Computed values

Al2SiO5(001) surface in Cmcm, 4.5 Å film; HSE06@PBE; calculated bandgap energy 4.54 eV [measured: bulk Al2SiO5 (Pnma): band gap = 9.1 eV (single crystal, XPS valence edge plus core-level electron energy loss onset)]
MnFeCo2 in P4mm; r²SCAN; near-Fermi-level density of states (DOS, window half-width ≈ 0.2 eV) 0.735 states/eV per atom; avg. Fermi velocity v_F 3.296 10⁵ m/s; spin polarization near E_F -32.71 %; highest spin magnetic moment among all atomic sites 2.970 μ_B
hcp Co in P63/mmc, (0001) surface, 6.0 Å film; MACE-MPA-0 (machine-learned potential); γ_surf 2.27 J m⁻² [measured: Co (β (HCP), P63/mmc): mean surface energy = 2.1 J/m²]
K3P in P6_3/mmc; HSE06@PBE; calculated lowest direct band-gap energy E_dir 0.876 eV
PtNiSi2 in Pmc2_1, neutral silicon on the nickel site, 32-atom cell, from the pure elements; r²SCAN; ΔE_f 3.29 eV
Ge3Si in P-1, neutral silicon on the germanium site (next to 2 Ge and 2 Si), 32-atom cell, Si-rich; PET-OMAD-S (machine-learned potential); ΔE_f 0.03 eV
SrBaH4 in P4/mmm; r²SCAN; calculated bandgap energy 1.03 eV
α-SnSe, 2D sheet, 1 layer; LDA; calculated bandgap energy 1.02 eV [measured: SnSe (alpha phase, Pnma): band gap = 1.4 eV (few layers, film, 6 layers, 4.2 K, scanning tunneling spectroscopy)]
Hf2Te3S3 in Pm; r²SCAN+rVV10 (remark: doubtful: it includes the strain energy of another functional's geometry); formation energy from the elements -1.00 eV atom⁻¹
α-GeS, 2D sheet, 3 layers; vdW-DF-cx; ionisation energy 4.98 eV [measured: GeS (orthorhombic (GeS-type, Pnma)): ionisation energy = 5.7 eV (photoemission)]
MnBi2Te4, 2D sheet; r²SCAN; electron affinity χ 3.90 eV
CsO2 in I4/mmm, fluorine substituting for oxygen, under -2% of biaxial strain in the (001) plane, 1 in 16; SevenNet-l3i5 (machine-learned potential); substitution energy E_sub -0.72 eV
ScAl3N4 in P3m1; r²SCAN+rVV10; calculated bandgap energy 3.35 eV
Ti3AlC2 in P6_3/mmc, niobium substituting for titanium (3-fold site), 5.56% Nb; PBE; cell length a 3.085 Å; unit-cell edge length c 18.64 Å; mean distance between the dopant and its 3 nearest neighbours 2.118 Å; relative variation of the volume per atom 0.306 %
CuZr2, (001) thin film, about 11 Å thick, with Ti for the outermost Zr; r²SCAN; net magnetization 0.59 μB/atom
CsFeS2 in Imm2, N substituting for S (6-fold site), 1 in 16; vdW-DF-C09 (remark: doubtful: it includes the strain energy of another functional's geometry); substitution energy E_sub 1.51 eV